Simulation summary

cubic Ti₃Sb (Pm-3n) by PET-OMAD-S (machine-learned potential) → volume 17 Å³/atom [observed: volume = 17.76 Å³/atom (diffraction)]
Sc2Ge2Te5 (P-3m1) by rev-vdW-DF2 → volume 29 Å³/atom
cubic ordered Si₀.₅Sn₀.₅ (Pm-3m) by DFT-PBE → volume 21 Å³/atom
ZrSnO4 (C2), +1% biaxial strain in the (001) plane by DFT (r2SCAN) → volume 25 Å³/atom
SrRuO3 (I4/mcm), +2.4% uniaxial strain along [100] by DFT-PBEsol → volume 12 Å³/atom [observed: unstrained SrRuO3 (Pnma): volume = 12.08 Å³/atom (diffraction)]
orthorhombic ordered Sn₀.₅Ge₀.₂₅Si₀.₂₅ (Pmm2) by PET-MAD-S 1.6 (machine-learned potential) → volume 28 Å³/atom
TiSn2GeO8 (Cmm2) by SevenNet-0 (machine-learned potential) → volume 11 Å³/atom
trigonal ordered InSe₀.₅S₀.₅ (P-3m1), +1% biaxial strain parallel to (0001) by MACE-MPA-0+D3(BJ) (machine-learned potential) → volume 29 Å³/atom
monoclinic W₆Nb (C2/m), +1% biaxial strain parallel to (001) by PET-OMAD-S (machine-learned potential) → volume 16 Å³/atom
hexagonal ordered Si₀.₂₅Ge₀.₇₅ (P-6m2), ε_[1-100] = +2%, uniaxial by GFN1-xTB (tight binding) → volume 24 Å³/atom
AgCuGa2Se4 (I-4), +2% biaxial strain in the (001) plane by PET-MAD-S 1.6 (machine-learned potential) → volume 24 Å³/atom
rhombohedral AuLiBr₂ (R-3m) by DFT (r2SCAN) → volume 23 Å³/atom
hexagonal ReWS₂Te₂ (P-6m2) by PBE+D3(BJ) → volume 21 Å³/atom
tetragonal Ni₃Co₄Mn (P-4m2), +1.6% biaxial strain parallel to (100) by DFT-PBEsol → volume 11 Å³/atom
cubic silicon dioxide (SiO₂) (P2₁3) by MACE-MPA-0 (machine-learned potential) → volume 16 Å³/atom [observed: volume = 15.29 Å³/atom (diffraction)]
monoclinic Ni₃PtGeSi₃ (Pm), ε_[001] = +1.5%, uniaxial by DFT (r2SCAN) → volume 13 Å³/atom
cubic HgCu₃C (Pm-3m) by DFT-PBE → volume 13 Å³/atom
monoclinic Al₂ScN₃ (Cm) by PET-OMat-S (machine-learned potential) → volume 12 Å³/atom
rhombohedral CrIrK₆F₁₂ (R-3m), under 4 GPa by PET-OMat-S+D3(BJ) (machine-learned potential) → volume 16 Å³/atom
tetragonal SnCuO₂ (P4mm), ε_[100] = -1.5%, uniaxial by DFT (LDA) → volume 15 Å³/atom
Pb2HgSe3 (P-3m1) by DFT-PBE → volume 28 Å³/atom
monoclinic GaInCu₂O₄ (P2/m) by DFT-PBEsol → volume 12 Å³/atom
tetragonal NbRuSr₂O₆ (P4/mmm) by MACE-MPA-0 (machine-learned potential) → volume 13 Å³/atom
HfGeSiO6 (P2) by DFT-PBE → volume 18 Å³/atom
rhombohedral AlScInLuO₆ (R3) by MACE-MPA-0 (machine-learned potential) → volume 12 Å³/atom
orthorhombic TiSnPb₂O₆ (Amm2) by DFT-PBE → volume 15 Å³/atom
WMoS3Se (P3m1), -1.5% biaxial strain in the (0001) plane by rev-vdW-DF2 → volume 18 Å³/atom
Sc2In2GaN5 (Imm2) by DFT-PBEsol → volume 11 Å³/atom
rhombohedral Hg₄Mg₄S₅Se₃ (R3m) by DFT-PBEsol → volume 25 Å³/atom
rhombohedral dicalcium nitride (Ca₂N) (R-3m) by PBE+D3(BJ) → volume 23 Å³/atom [observed: volume = 24.02 Å³/atom (298 K, diffraction)]
hexagonal TiAgSc₂N₄ (P-6m2), -0.5% biaxial strain parallel to (0001) by PET-OMAD-S (machine-learned potential) → volume 13 Å³/atom
CdO (Fm-3m) by DFT (r2SCAN) → volume 13 Å³/atom [observed: volume = 12.94 Å³/atom (diffraction)]